{"compound": "Li₃Sb", "space_group": "Fm3̄m, cubic", "method": "PBE", "volume per atom [A^3/atom]": 17.6, "measured": "volume = 17.64 Å³/atom (diffraction)"}
{"compound": "delafossite CuAlO₂", "space_group": "R3̄m, rhombohedral", "system": "under biaxial strain of +1% in the (0001) plane", "method": "PBEsol", "remark": "without LO-TO splitting", "highest phonon wavenumber at q = 0 (without LO–TO splitting) [cm⁻¹]": 750, "measured": "unstrained CuAlO2 (delafossite, R-3m): highest zone-centre phonon = 767 cm⁻¹ (powder, Raman spectroscopy)"}
{"compound": "ordered Si₀.₅Sn₀.₅", "space_group": "P6̄m2, hexagonal", "system": "under biaxial strain of +2.25% in the (0001) plane", "method": "PET-OMat-S (machine-learned potential)", "volume per atom [A^3/atom]": 29.0}
{"compound": "rutile IrO₂", "system": "at a pressure of 3 GPa", "method": "r²SCAN", "c-axis resistivity–mean free path product [10⁻¹⁶ Ω m²]": 16.02}
{"compound": "LiNbO2", "space_group": "P63/mmc", "system": "+0.75% biaxial strain in the (0001) plane", "method": "PBEsol", "volume per atom [A^3/atom]": 9.5, "measured": "unstrained LiNbO2 (P63/mmc): volume = 9.66 Å³/atom (diffraction)"}
{"compound": "ZrHf₂C₃", "space_group": "P3̄m1, trigonal", "system": "fixed ZrTa₂C₃ cell", "method": "r2SCAN+rVV10", "calculated band-gap energy [eV]": 0.00}
{"compound": "calcite-type CdCO₃", "system": "at a pressure of 6 GPa", "method": "PBEsol", "calculated band-gap energy [eV]": 3.04}
{"compound": "HfNiGe", "space_group": "F4̄3m, cubic", "system": "under biaxial strain of -3.6% in the (001) plane", "method": "GW (G0W0@PBEsol)", "calculated band-gap energy [eV]": 0.97}